Crystal; Symmetry; System; Method; Remark; Result; measured
monoclinic ordered Ga₀.₇₅Al₀.₂₅N; Cm, monoclinic; +2.4% uniaxial strain along [001]; PBEsol; -; calculated band gap 2.24 eV; Ga0.75Al0.25N (alloy): optical gap = 4.2 eV (film, nanostructure, 10 K, approximate absorption edge, waveguide layer in GaN quantum dot heterostructure, photoluminescence excitation)
tetragonal ZrS₂; I4₁/amd, tetragonal; -; PET-OMAD-S (machine-learned potential); -; volume 22.8 Å³/atom; -
YAg2ScH8; I-4; -; PET-MAD-S 1.6 (machine-learned potential); -; formation enthalpy -0.25 eV atom⁻¹; -
W2Se3Te; Pmm2; -; PBE+D3(BJ); -; "crystal density 9.638 g/cm³; mean NN distance 2.567 Å; unit-cell edge length a 3.335 Å; b-axis length 13.12 Å; c-axis lattice parameter 5.768 Å"; -
pyrochlore Sc₂Ge₂O₇; -; +0.8% biaxial strain in the (111) plane; PBEsol; -; volume 10.2 Å³/atom; -
rhombohedral ordered Sn₀.₂Si₀.₃Ge₀.₅; R3m, rhombohedral; +1.5% uniaxial strain along [0001], other dimensions held; GFN1-xTB (tight binding); -; "E(ε) − E(0) 2.157 meV per atom; σ (uniaxial, tension positive) 1.805 GPa"; -
orthorhombic IrNi; Cmmm, orthorhombic; -; r2SCAN; -; volume 12.9 Å³/atom; -
SnSe₂; -; two-dimensional structure, +1.5% biaxial strain in its plane; PBE; -; calculated band gap 0.82 eV; -
zincblende NbN; -; -; PBEsol; -; volume 13.1 Å³/atom; NbN (Fm-3m): volume = 10.50 Å³/atom (diffraction)
hexagonal In₂GaAlO₆; P6̄m2, hexagonal; -4.5% biaxial strain in the (0001) plane; PBEsol; -; calculated band gap 1.87 eV; -
rhombohedral MgOsO₃; R3̄, rhombohedral; -; SevenNet-l3i5 (machine-learned potential); doubtful: it relaxed to a cell whose proportions differ from the given one's by over 8%; K0 138 GPa; -
cubic Au; Fm3̄m, cubic; at 16 GPa; PBEsol; -; "unit-cell edge length a 3.983 Å; crystal density 20.70 g/cm³; mean NN distance 2.817 Å; minimum first-shell coordination distance d_min of Au 2.817 Å; largest Au–ligand distance in the first coordination shell 2.817 Å; ΔV/V0 -7.082 %"; "Au (fc cubic, Fm-3m) at ambient pressure: density = 19.3 g/cm³ (293 K); Au (fcc, Fm-3m) at ambient pressure: a = 4.08 Å"
monoclinic BaSr₂Sn₃O₆; C2, monoclinic; -2.4% biaxial strain in the (001) plane; LDA; -; "E(ε) − E(0) 6.132 meV per atom; average in-plane stress (tensile positive) -2.913 GPa"; -
orthorhombic TiTaGe₂Si₂; F222, orthorhombic; -; LDA; -; formation enthalpy -0.50 eV atom⁻¹; -
trigonal Cd₂Hg₂S₃Se; P3m1, trigonal; -1% biaxial strain in the (10-10) plane; PBE; -; "c-axis lattice parameter 13.77 Å; crystal density 6.128 g/cm³; mean NN distance 2.584 Å; minimum first-shell coordination distance d_min of Hg 2.592 Å; largest Hg–ligand distance in the first coordination shell 2.701 Å; strain perpendicular to the (101̄0) plane 1.094 %"; -
monoclinic ordered Sn₀.₅Ge₀.₅Se₂; P2/m, monoclinic; -; LDA (VWN); doubtful; DOS within ~0.2 eV of EF 0.189 states/eV per atom; -
orthorhombic ordered Mg₀.₇₅Zn₀.₂₅O; Cmmm, orthorhombic; -3% biaxial strain in the (001) plane; rigid-ion Morse (force field); -; volume 9.0 Å³/atom; -
orthorhombic ordered Zr₀.₁₂₅Hf₀.₈₇₅Si; Pmmm, orthorhombic; at 8 GPa; PBEsol; -; DOS within ~0.4 eV of EF 0.443 states/eV per atom; -
hexagonal La2O2S; P-3m1; +6.75% shear strain between [11-20] and [1-100]; GW (G₀W₀@PBE); -; calculated band gap 4.40 eV; -
monoclinic PbMgSe₂; Cm, monoclinic; -; LDA; doubtful: the gap is so narrow that the bands may be inverted; electron band mass 0.38 m₀; -
tetragonal ZnSn₃O₄; P4mm, tetragonal; at 1.5 GPa; PBE+D3(BJ); -; volume 16.3 Å³/atom; -
tetragonal NaFeAs; P4/nmm, tetragonal; +1% uniaxial strain along [001]; PBE; doubtful; lowest zone-centre optic mode frequency (negative when imaginary) 138.3 cm⁻¹; -
monoclinic ordered Sn₀.₄₃₇₅Ge₀.₁₈₇₅Si₀.₃₇₅; Pm, monoclinic; -; PET-MAD-S 1.6 (machine-learned potential); -; Debye temperature from elastic constants 277.7 K; -
rhombohedral ordered Ga₁.₅Al₀.₅O₃; R3, rhombohedral; -; PBE; -; directional harmonic mean hole mass ⟨1/mh*⟩⁻¹ 1.512 m₀; -
C40 CrSi₂; P6₂22, hexagonal; at 4.5 GPa; optB88-vdW; -; calculated band gap 0.42 eV; CrSi2 (C40 hexagonal, P6222) at ambient pressure: band gap = 0.35 eV (indirect)
tetragonal CdCoO₃; P4/mmm, tetragonal; at 8 GPa; PBE+U; -; total magnetic moment per atom 0.47 Bohr magnetons per atom; -
trigonal ordered Sn₀.₅Si₀.₁₂₅Ge₀.₃₇₅; P3m1, trigonal; +3.6% shear strain between [0001] and [11-20]; LDA; -; calculated band gap 0.00 eV; -
rhombohedral VBO₃; R3̄c, rhombohedral; on the lattice of CrBO3; PBE; -; total magnetic moment per atom 0.40 Bohr magnetons per atom; unstrained VBO3 (R-3c): net moment = 0.362 μB/atom (from static magnetisation)
cubic VPb₃; Pm3̄n, cubic; -; r2SCAN+rVV10; -; "DOS within ~0.2 eV of EF 0.662 states/eV per atom; spin polarisation near the Fermi level 7.23 %; largest single-site spin moment (m_max) 2.852 μ_B"; -
orthorhombic GeSi₂N₄; Imma, orthorhombic; -0.8% biaxial strain in the (001) plane; HSE06@PBE; -; calculated band gap 3.07 eV; -
monoclinic PtRu₂NiSi₄; Pm, monoclinic; -; PBEsol; -; mean bond length between the Ru site and its 10 nearest neighbours 2.612 Å; -
rhombohedral ordered AlP₀.₅As₀.₅; R3m, rhombohedral; +3% uniaxial strain along [0001]; HSE06@PBE; -; calculated min. direct gap 2.900 eV; -